First-principles data

BiGa₂Rh₄Ta₄Sb (No. 82)
functional: PET-MAD-S 1.6 (machine-learned potential)
lowest Γ-point phonon frequency excluding acoustic modes (imaginary reported as negative): 102.4 cm⁻¹

Ba2MnH7 (Cm), on the lattice of Ba2ReH7
functional: HISS+SOC
calculated band gap Eg: 3.6 eV

Ba₄O₃F (No. 221)
functional: DFT (LDA)
Poisson's ratio (Hill): 0.294
polycrystalline longitudinal sound velocity: 4.747 km s⁻¹
polycrystalline transverse sound velocity: 2.564 km s⁻¹
Debye temperature ΘD from the average sound velocity: 314.9 K

NiIr₂Ba (No. 160)
functional: WC
density of electronic states g(E) within roughly 0.2 eV on either side of the Fermi level: 1.003 states/eV per atom
Fermi-surface average of vF: 1.120 10⁵ m/s

Cu₃PtHg₂ (No. 164)
functional: PET-OMat-S (machine-learned potential)
lowest Γ-point phonon frequency excluding acoustic modes (imaginary reported as negative): 59.18 cm⁻¹

Al₃Pt₄La (No. 166)
functional: HISS
lowest Γ-point phonon frequency excluding acoustic modes (imaginary reported as negative): 70.04 cm⁻¹

GaBP₂ (No. 156), -1% uniaxial strain parallel to [11̄00]
functional: M06-SX
calculated band gap Eg: 0.9 eV

calcite-type CdCO₃, at a pressure of 4.5 GPa
functional: DFT-r2SCAN
calculated direct gap Eg,dir: 4.516 eV

Ca₂K₂AsP (No. 115)
functional: DFT-PBEsol
lowest Γ-point phonon frequency excluding acoustic modes (imaginary reported as negative): 69.71 cm⁻¹
mean electronic dielectric constant ε∞: 5.901
zero-frequency electronic refractive index (directional average): 2.429

CdTe, +1.6% uniaxial strain parallel to [110]
functional: DFT-PBEsol
remark: without LO-TO splitting
top zone-centre optical mode: 141 cm⁻¹
measured: unstrained CdTe (F-43m): highest zone-centre phonon 141 cm⁻¹ (Raman scattering)

BaSeO₃ (No. 11)
functional: DFT-PBEsol
Debye temperature ΘD from the average sound velocity: 287.8 K

gamma-Si3N4 (Fd-3m), +2.4% uniaxial strain along [001]
functional: DFT (LDA)
V/N: 8 Å3/atom
measured: unstrained Si3N4 (P63/m): volume 10.42 Å³/atom (diffraction)

ilmenite-type LiNbO3 (R-3), +2% biaxial strain in the (11-20) plane
functional: optB88-vdW
strain energy: 4.012 meV per atom
⟨σ∥⟩ (tension positive): 2.741 GPa

Th₃Se₃H₃IBr₂ (No. 8)
functional: rVV10
remark: without LO-TO splitting
top zone-centre optical mode: 1080 cm⁻¹

LiBiS2 (R-3m), -0.75% biaxial strain in the (0001) plane
functional: DFT-PBEsol
V/N: 21 Å3/atom

ZrV2S4Se2 (P-3m1), -0.75% biaxial strain in the (0001) plane
functional: DFT-HSE06
net magnetic moment μ: 0.2 μB per atom

KAsTe₂ (No. 160)
functional: DFT-PBEsol
bulk modulus B: 33 GPa

AlNbO4 (Cmmm)
functional: SCAN+rVV10
electron effective mass m*: 0.91 m_e

GaBaSb (No. 156)
functional: PET-OMAD-S (machine-learned potential)
c44: 28.70 GPa
Poisson's ratio (Hill): 0.290
polycrystalline longitudinal sound velocity: 3.181 km s⁻¹
polycrystalline transverse sound velocity: 1.730 km s⁻¹
Debye temperature ΘD from the average sound velocity: 182.8 K

MoGaAs (P4/nmm)
functional: DFT-PBEsol
density of electronic states g(E) within roughly 0.2 eV on either side of the Fermi level: 0.169 states/eV per atom
GH: 114.9 GPa
polycrystalline Young's modulus (Hill): 282.2 GPa
c11: 299.1 GPa
c12: 118.4 GPa
c13: 88.29 GPa

NiAs-type TiAs (No. 194), at a pressure of 2 GPa
functional: vdW-DF3-opt1
density of electronic states g(E) within roughly 0.2 eV on either side of the Fermi level: 0.796 states/eV per atom
Fermi-surface average of vF: 3.012 10⁵ m/s

PtIrO₄ (No. 65)
functional: MACE-MPA-0 (machine-learned potential)
maximum zone-centre vibrational frequency of the computational cell: 629.9 cm⁻¹

Al₂GaScN₄ (No. 156)
functional: MACE-MPA-0 (machine-learned potential)
GH: 67.76 GPa
polycrystalline Young's modulus (Hill): 178.7 GPa
c11: 296.5 GPa
c12: 112.8 GPa
c13: 99.16 GPa
c33: 265.1 GPa

KRb3Pd2H4 (Amm2)
functional: DFT-r2SCAN
V/N: 23 Å3/atom

Mg₂GeO₄ (No. 227), +3.6% uniaxial strain parallel to [001]
functional: r2SCAN-L
V/N: 10 Å3/atom
measured: unstrained Mg2GeO4 (Fd-3m): volume 10.01 Å³/atom (diffraction)

K₃H₂F (No. 71), at a pressure of 1.5 GPa
functional: MACE-MPA-0 (machine-learned potential)
lowest Γ-point phonon frequency excluding acoustic modes (imaginary reported as negative): 97.42 cm⁻¹

PbCdBr₆ (No. 148)
functional: BEEF-vdW
bulk modulus B: 16 GPa

TaLaBa₂O₆ (No. 12), (001)-plane biaxial strain: -3%
functional: r2SCAN+D3(BJ)
strain energy: 17.02 meV per atom
⟨σ∥⟩ (tension positive): -5.778 GPa

CdLiKO₂ (No. 156)
functional: DFT-r2SCAN
hole conductivity effective mass (directional harmonic mean): 1.069 m_e

GaCo₂Ru (No. 225)
functional: TPSS
formation energy from the elements: -0.1 eV/atom

Cd₂Rb₂H₄ClF (No. 139), in the Rb₂Mg₂H₄ClF lattice
functional: DFT-r2SCAN
mean distance to the closest neighbouring atom: 2.319 Å
average Cd-site bond length (5 nearest neighbors): 2.117 Å

Ga₂Ag₂SeSTe₂ (No. 5)
functional: vdW-DF3-opt2
energy relative to the composition-weighted average of AgGaSeTe and AgGaSTe in their I212121 forms: -2.404 meV per atom